Relaxed structures from a DFT study of Pt on Al's site in Al2O3 (R-3c)

They can include metastable forms and reference structures, such as a clean host or a free molecule. Learned potentials proposed many of the starting structures, and made any amorphous part.

A periodic cell (Al31O48Pt, charge -5), relaxed in HSE06 with forces of up to 0.15 eV/Å left:
80
Lattice="-4.7595 -8.2436 0 -9.5189 0 0 -4.7595 -2.7479 -8.6638" pbc="T T T"
Al -7.134 -4.116 -8.538
Al -14.312 -8.273 -8.45
Al -11.894 -4.118 -8.434
Al -9.409 -8.227 -7.925
O -8.793 -6.533 -7.789
Pt -9.077 -10.45 -7.658
O -11.03 -2.704 -7.673
O -6.598 -2.62 -7.683
O -13.385 -9.584 -7.618
O -15.926 -8.339 -7.625
O -11.219 -8.288 -7.568
O -13.592 -6.839 -7.589
O -11.006 -5.511 -7.593
O -6.233 -5.504 -7.597
O -13.458 -4.463 -7.616
O -8.792 -4.189 -7.635
Al -7.181 -6.862 -6.814
Al -9.499 -2.717 -6.782
Al -11.966 -6.856 -6.73
Al -9.544 -5.469 -6.354
Al -11.807 -9.691 -6.295
O -8.473 -8.081 -6.284
Al -14.319 -5.411 -6.283
Al -16.86 -9.639 -6.095
O -7.914 -5.68 -5.461
O -8.068 -2.806 -5.464
O -14.987 -9.763 -5.446
O -12.636 -8.162 -5.427
O -15.272 -6.949 -5.416
O -10.485 -6.826 -5.432
O -12.668 -5.647 -5.417
O -10.257 -4.043 -5.432
O -10.355 -9.691 -5.265
O -5.563 -4.141 -5.322
O -12.757 -2.839 -5.233
Al -9.437 -8.259 -4.691
Al -11.905 -4.185 -4.55
Al -7.173 -4.209 -4.594
O -7.589 -8.708 -4.457
Al -14.24 -8.285 -4.534
Al -4.811 -2.811 -4.251
Al -9.515 -2.777 -4.152
Al -11.888 -6.899 -4.106
Al -7.061 -6.981 -4
O -10.983 -8.223 -3.254
O -13.488 -6.967 -3.255
O -8.808 -6.986 -3.282
O -11.148 -5.392 -3.284
O -6.456 -5.437 -3.254
O -8.637 -4.181 -3.301
O -6.479 -2.935 -3.297
O -8.734 -1.346 -3.334
O -3.832 -4.18 -3.236
O -11.125 -2.863 -3.239
O -5.967 -8.229 -3.104
O -4.277 -1.48 -3.058
Al -2.49 -1.297 -2.758
Al -7.13 -1.431 -2.483
Al -9.533 -5.529 -2.417
Al -4.741 -5.503 -2.302
Al -9.577 -8.296 -1.974
Al -7.137 -4.154 -1.979
Al -11.909 -4.091 -1.942
Al -14.257 -8.225 -1.771
O -12.53 -8.44 -1.241
O -7.89 -8.346 -1.218
O -5.618 -6.726 -1.232
O -5.521 -4.189 -1.178
O -7.88 -2.71 -1.15
O -10.259 -6.772 -1.118
O -12.756 -5.481 -1.129
O -8.087 -5.502 -1.116
O -10.246 -4.246 -1.112
O -3.074 -2.617 -1.125
O -5.73 -1.405 -1.091
O -10.374 -1.401 -1.024
Al -4.764 -2.747 -0.385
Al -7.138 -6.868 -0.28
Al -11.944 -6.896 -0.194
Al -9.481 -2.781 -0.241

A periodic cell (Al31O48Pt, charge -5), relaxed in DD-RSH-CAM with forces of up to 0.16 eV/Å left:
80
Lattice="-4.7595 -8.2436 0 -9.5189 0 0 -4.7595 -2.7479 -8.6638" pbc="T T T"
Al -14.311 -8.265 -8.454
Al -7.129 -4.118 -8.547
Al -11.88 -4.129 -8.444
Al -9.402 -8.225 -7.9
O -8.802 -6.533 -7.778
O -11.017 -2.715 -7.708
O -6.611 -2.608 -7.699
Pt -9.057 -10.442 -7.638
O -13.391 -9.58 -7.633
O -15.921 -8.323 -7.637
O -13.586 -6.837 -7.593
O -11.005 -5.514 -7.586
O -6.222 -5.503 -7.587
O -13.444 -4.467 -7.62
O -8.793 -4.188 -7.64
O -11.212 -8.293 -7.55
Al -7.177 -6.852 -6.815
Al -9.502 -2.709 -6.804
Al -11.97 -6.86 -6.726
Al -9.547 -5.458 -6.354
Al -11.801 -9.693 -6.299
O -8.456 -8.072 -6.275
Al -14.314 -5.398 -6.285
Al -16.873 -9.628 -6.059
O -15 -9.763 -5.45
O -7.915 -5.67 -5.47
O -8.074 -2.802 -5.474
O -12.637 -8.156 -5.428
O -15.28 -6.953 -5.402
O -10.487 -6.825 -5.428
O -12.668 -5.644 -5.416
O -10.262 -4.037 -5.43
O -10.356 -9.68 -5.257
O -5.563 -4.139 -5.316
O -12.763 -2.829 -5.205
Al -9.436 -8.242 -4.707
Al -7.179 -4.206 -4.596
Al -14.234 -8.286 -4.531
Al -11.912 -4.186 -4.54
O -7.601 -8.694 -4.444
Al -9.52 -2.779 -4.162
Al -4.823 -2.81 -4.244
Al -11.89 -6.901 -4.097
Al -7.049 -6.98 -3.99
O -8.73 -1.354 -3.352
O -13.492 -6.97 -3.258
O -8.814 -6.988 -3.286
O -11.149 -5.39 -3.286
O -6.457 -5.439 -3.252
O -8.636 -4.181 -3.31
O -6.483 -2.936 -3.298
O -10.997 -8.222 -3.238
O -3.83 -4.186 -3.226
O -11.132 -2.858 -3.239
O -5.965 -8.249 -3.106
O -4.281 -1.484 -3.061
Al -2.508 -1.292 -2.797
Al -7.142 -1.43 -2.479
Al -9.532 -5.528 -2.423
Al -4.735 -5.51 -2.288
Al -9.588 -8.304 -1.983
Al -7.129 -4.155 -1.982
Al -11.907 -4.09 -1.935
Al -14.27 -8.237 -1.774
O -12.552 -8.457 -1.232
O -7.89 -8.356 -1.235
O -5.612 -6.744 -1.229
O -5.518 -4.194 -1.18
O -7.875 -2.718 -1.153
O -10.255 -6.77 -1.128
O -12.753 -5.484 -1.13
O -8.085 -5.505 -1.125
O -10.239 -4.244 -1.116
O -3.072 -2.628 -1.111
O -5.73 -1.421 -1.099
O -10.36 -1.398 -0.995
Al -4.757 -2.752 -0.383
Al -7.145 -6.875 -0.295
Al -11.922 -6.893 -0.19
Al -9.47 -2.78 -0.239
